Simulation summary

With PBE, we obtain for Zr2GeSiO8 [#82] ([001] axis strained uniaxially by -1.2%) (remark: doubtful) a directionally averaged hole effective mass (harmonic mean) of 1.502 m_0.

With SevenNet-0 (machine-learned potential), we obtain for Ge3Si3N8 [R-3m] (+0.5% biaxial strain in the (0001) plane) a volume of 9.4 Å³ per atom.

Calculations on full-Heusler LiPd2Ge with PBE yield a near-Fermi-level density of states (DOS, window half-width ≈ 0.2 eV) of 0.462 states/eV per atom, a mean Fermi velocity ⟨v_F⟩ of 6.973 10⁵ m/s, a Drude ħω_p (rms average over x, y and z) of 6.784 eV and an orientation-averaged ρλ product of 8.115 10⁻¹⁶ Ω m².

Calculations on GeSi2O6 [#5] (biaxial ε_∥ = +0.8%, (100) plane) with PBE yield a conduction-band effective mass of 0.66 m_0.

With PBEsol, we obtain for CuAlNBr [I212121] (+0.8% biaxial strain in the (001) plane) a total energy per atom referenced to zero strain of 1.179 meV per atom and an average in-plane stress (tensile positive) of 1.498 GPa.

Calculations on Au2CuAl [#187] (P = 4 GPa) with PBEsol yield a volume of 14.9 Å³ per atom.

With r2SCAN, we obtain for NaFeSn2O6 [#15] (treated as non-magnetic) (remark: doubtful) an energy difference E − E(FM start) of 1371 meV per Fe atom.

With TPSS, we obtain for Al4PAs3 [#6] a volume of 22.6 Å³ per atom.

With rVV10, we obtain for Lu2Ge2O5 [#164] a ΔE_f of -2.30 eV/atom.

Calculations on CoNi2Si6 [Immm] with optB86b-vdW (remark: doubtful: it includes the strain energy of another functional's geometry) yield a ΔE_f of -0.41 eV/atom.

With PBEsol, we obtain for Cu2ZnSnO4 [#164] (biaxial ε_∥ = +0.75%, (0001) plane) a relative change in the (0001) interplanar spacing of -0.518 %.

Calculations on Mn3Co2O5 [#166] (-2.25% biaxial (11-20) strain at constant perpendicular cell length) with PBE yield a magnetization M of 1.80 Bohr magnetons per atom.

With CHGNet 0.3.0 (machine-learned potential), we obtain for a 2D form of GeSSe (uniaxial strain of +2.4% in the sheet plane, transverse to the shortest primitive vector, no Poisson relaxation) a total energy per atom referenced to zero strain of -31.31 meV per atom and a uniaxial stress (tension positive) of -1.582 N/m.

Calculations on MnNbS4 [#38] with rev-vdW-DF2 yield a first-shell Nb bond distance (max.) of 2.464 Å.

With PBEsol, we obtain for chalcopyrite copper gallium telluride a calculated density of 6.014 g/cm³, an average nearest-neighbor distance of 2.568 Å, a unit cell dimension a of 5.989 Å, a length of lattice vector c of 11.96 Å and an average of the 4 shortest interatomic distances from the Cu site of 2.543 Å. In the lab, CuGaTe2 (I-42d) shows a density of 5.99 g/cm³ (chalcopyrite) and a = 6 Å (chalcopyrite, 300 K).

Calculations on Pb2Bi2Se5 [#164] (biaxial ε_∥ = +2%, (0001) plane) with GFN1-xTB (tight binding) yield a total energy per atom referenced to zero strain of 5.155 meV per atom and an average in-plane stress (tensile positive) of 1.541 GPa.

With PBEsol, we obtain for tetragonal lead titanate [#99] ([001] axis strained uniaxially by +3.6%) (remark: doubtful: it relaxed to a cell whose proportions differ from the given one's by over 8%) a total energy per atom referenced to zero strain of 0.511 meV per atom and a uniaxial stress (+ tensile, − compressive) of 0.378 GPa.

With GW (G0W0@PBE), we obtain for zinc silicon nitride (ZnSiN2) [#156] (+2.4% biaxial (0001) strain at constant perpendicular cell length) a calculated lowest direct bandgap of 1.429 eV.

With PBEsol, we obtain for NiHfO3 [#148] a magnetization M of 0.40 Bohr magnetons per atom.

With PBE, we obtain for NiCu5 [#123] ([100] axis strained uniaxially by -0.5%) a volume of 11.6 Å³ per atom.

Calculations on anatase titanium dioxide [#141] ([110] axis strained uniaxially by -2%) with PET-OMat-S+D3(BJ) (machine-learned potential) yield a minimum optical phonon frequency ω_min at the Γ point (imaginary modes negative) of 118.1 cm^-1.

Calculations on Gd2InSbO7 [#74] with PBE+U yield a maximum spin magnetic moment on a single atom of 6.840 μ_B.

Calculations on TiCu [#187] with SevenNet-l3i5 (machine-learned potential) yield a volume of 14.9 Å³ per atom. As measured, TiCu (P4/mmm) has a volume of 14.08 Å³/atom (diffraction).

Calculations on greenockite (cadmium sulfide) (uniaxial ε_[11-20] = -2.4%, ε_⊥ = 0) with PBEsol (remark: without LO-TO splitting) yield a highest Γ-point phonon frequency of 307 cm^-1. In experiments on CdS (F-43m), the highest zone-centre phonon is 246 cm⁻¹ (film, 4.1 nm, 100 K, in situ resonant Raman).